{"formula": "CsRbCaH4", "sg": "I4mm", "xc": "DFT-PBEsol", "minimum optical phonon frequency ω_min at the Γ point (imaginary modes negative) [1/cm]": 54.05, "one-third of the trace of the high-frequency dielectric tensor": 3.270, "directionally averaged long-wavelength refractive index": 1.808, "optical birefringence (extraordinary minus ordinary)": -0.017}
{"formula": "Cs2AgRhF6", "sg": "Fm-3m", "xc": "DFT-PBEsol", "Hill shear modulus [GPa]": 16.35, "aggregate Young's modulus Y (VRH) [GPa]": 44.41, "elastic modulus C11 [GPa]": 74.12, "elastic modulus C12 [GPa]": 41.06, "elastic modulus C44 [GPa]": 16.23}
{"formula": "ZnN6", "sg": "P2_1/c, #14", "xc": "r²SCAN+D3(BJ)", "unit-cell edge length a [Å]": 3.442, "unit-cell edge length b [Å]": 16.08, "lattice parameter c [Å]": 7.318, "volumetric mass density [g/cc]": 2.633, "nearest-neighbor distance averaged over all atoms [Å]": 1.277, "β angle of the conventional unit cell [°]": 111.5, "experiment": "a = 3.459, b = 16.261 Å (experimental cell quoted from ICSD 430428, on the paper's own axes)"}
{"formula": "MnIrTe4", "sg": "P2/m, #10", "xc": "rVV10", "minimum optical phonon frequency ω_min at the Γ point (imaginary modes negative) [1/cm]": 60.24}
{"formula": "Ti2BiLiO6", "sg": "P4mm, #99", "xc": "DFT (r2SCAN)", "directionally averaged hole effective mass (harmonic mean) [m_e]": 0.576}
{"formula": "CoZr2Si2", "sg": "C2/m, #12", "case": "uniaxial strain ε = +0.8% along [010]", "xc": "PET-MAD-S 1.6 (machine-learned potential)", "remark": "without LO-TO splitting", "maximum zone-center phonon frequency (no LO-TO splitting) [1/cm]": 406}
{"formula": "CdHgS2", "sg": "I-42d", "xc": "vdW-DF3-opt2", "average volume per atom [Å³/atom]": 25.9}
{"formula": "Sn4ScZrY2", "sg": "Cm, #8", "xc": "vdW-DF-cx", "formation energy from the elements [eV/atom]": -0.71}